First-principles data

NdB6 (neodymium hexaboride) in Pm-3m, No. 221 was studied in GGA-PBE, where its net spin moment equals 0.49 μ_B/atom.
Ag2MnNiO4 in C2/c, No. 15 was studied in r²SCAN, where its net spin moment equals 0.31 μ_B/atom.
CrFeAs in P-62m, No. 189 was studied in LDA (remark: not the ground state), where its net spin moment equals 0.69 μ_B/atom.
Within r²SCAN, VNiSi in F-43m, No. 216 is found to have a net spin moment of 0.33 μ_B/atom.
Mn2OS in P21/m (-2.4% biaxial strain in the (100) plane) was studied in mBJ, where its net spin moment equals 0.00 μ_B/atom.
Cu4V3Sn4 in Immm, No. 71 was studied in GGA-PBE, where its net spin moment equals 0.59 μ_B/atom.
La3FePbO8 in Cmcm was studied in PBE+U, where its net spin moment equals 0.39 μ_B/atom.
Mn3Al in I4/mmm, No. 139 (+1% equibiaxial strain in (001)) was studied in r²SCAN, where its net spin moment equals 0.51 μ_B/atom.
cubic cobalt zirconium hexafluoride in Fm-3m, No. 225 was studied in HSE06, where its net spin moment equals 0.38 μ_B/atom.
MnFe2PdB2 in Cmm2, No. 35 (+2% equibiaxial strain in (100)) was studied in GGA-PBEsol, where its net spin moment equals 0.84 μ_B/atom.
Within PBE+U, NaV2O5 in Cmcm, No. 63 is found to have a net spin moment of 0.12 μ_B/atom.
Within GGA-PBE, NbCrN2 in P3m1 (on the lattice of NbVN2) is found to have a net spin moment of 0.35 μ_B/atom.
Within GGA-PBE, NiFe in P-6m2, No. 187 (uniaxial strain ε = -1.6% along [1-100]) is found to have a net spin moment of 1.59 μ_B/atom. As measured, unstrained Fe0.5Ni0.5 (alloy, Fm-3m) has a saturation moment per atom of 1.69 μB (experimental value quoted from Swartzendruber et al.).
Na4CoSn2 in C2/m, No. 12 was studied in GGA-PBE, where its net spin moment equals 0.00 μ_B/atom.
Within LDA, MnCoS2 in R-3m is found to have a net spin moment of 1.08 μ_B/atom.
L21 MnRu2Si was studied in GGA-PBEsol, where its net spin moment equals 0.75 μ_B/atom.